Simulation summary

- NbRbO₃ (#99): GW (G₀W₀@PBE) calculated Eg (direct) 4.221 eV
- Sc3AlN4 (P-43m), +0.75% uniaxial strain along [110]: GW (G₀W₀@PBE) calculated Eg (direct) 3.478 eV
- ordered Mg₀.₅Zn₀.₅Te (#160): PBE0@PBE calculated Eg (direct) 2.874 eV
- zinc-blende MgO, same cell size and shape as ZnO: PBEsol calculated Eg (direct) 3.603 eV; vs lab value: unstrained MgO (Fm-3m): band gap = 7.83 eV
- M'-type TaLuO₄: HSE06@PBE calculated Eg (direct) 6.337 eV
- TeSe (#1), P1 configuration, 67% heteroatomic pairs: PBEsol (remark: doubtful: the gap is so narrow that the bands may be crossed or inverted) calculated Eg (direct) 0.100 eV; vs lab value: Se0.5Te0.5 (alloy, P3121): optical gap = 0.75 eV (approximate, nominal composition, optical absorption)
- AsF5 (I4/m), +1% biaxial strain in the (001) plane, other dimensions held: GLLB-SC calculated Eg (direct) 6.639 eV
- ordered Ba₀.₅Ca₀.₅SnO₃ (#123): HSE06@PBE calculated Eg (direct) 4.325 eV
- ZnSnO₂ (#99): LDA calculated Eg (direct) 1.782 eV
- SnGeN2 (Ima2), +3% biaxial strain in the (010) plane: GW (G₀W₀@PBE) calculated Eg (direct) 2.391 eV
- 2H-SiC (P63mc), started as wurtzite: GFN1-xTB (tight binding) calculated Eg (direct) 4.221 eV; vs lab value: SiC (cubic, F-43m): smallest direct gap = 6.0 eV (300 K)
- cubic SrTiO3 (Pm-3m): GW (G₀W₀@LDA) calculated Eg (direct) 3.774 eV; vs lab value: smallest direct gap = 3.75 eV (perovskite, ellipsometry)
- ordered Mg₀.₅Zn₀.₅O (#59): HSEsol calculated Eg (direct) 3.958 eV; vs lab value: Mg0.5Zn0.5O (alloy, P63mc): band gap = 4.5 eV (film)
- CdSnO₂ (#6): PBE calculated Eg (direct) 0.661 eV
- SnZrO₄ (#115): GW (G₀W₀@PBE) calculated Eg (direct) 2.933 eV
- YGaP2 (P3m1): PBE calculated Eg (direct) 0.980 eV
- CdZn3O4 (Cm): HSE06@PBE calculated Eg (direct) 1.922 eV; vs lab value: CdZn3O4 (alloy, P63mc): band gap = 2.46 eV (film, near-band-edge luminescence)
- InGaSeTe (Fmmm), +2.25% biaxial strain in the (001) plane: r2SCAN+rVV10 (remark: doubtful: the gap is so narrow that the bands may be crossed or inverted) calculated Eg (direct) 0.019 eV
- Ga3As2Sb (Cm): r2SCAN calculated Eg (direct) 0.251 eV
- ordered Ge₀.₅Si₀.₅O₂ (#216): HSE06@PBE calculated Eg (direct) 6.000 eV
- CsCl-type CsI, under 8 GPa: PBE0@PBE calculated Eg (direct) 5.220 eV; vs lab value: CsI (Pm-3m) at ambient pressure: band gap = 6.2 eV
- Au₃Rb₃Sb₂ (#166), -1.5% [0001] uniaxial strain: HSE06@PBE calculated Eg (direct) 1.625 eV
- monoclinic Ga₂Se₃, -1.5% (001) biaxial strain: HSE06@PBE calculated Eg (direct) 2.000 eV; vs lab value: unstrained Ga2Se3 (β, Cc): band gap = 1.98 eV (300 K, electrical)
- AuBr, two-dimensional (2D) nanosheet, uniaxial ΔL/L0 = +6% along the in-plane direction orthogonal to a shortest lattice vector: PBEsol calculated Eg (direct) 1.985 eV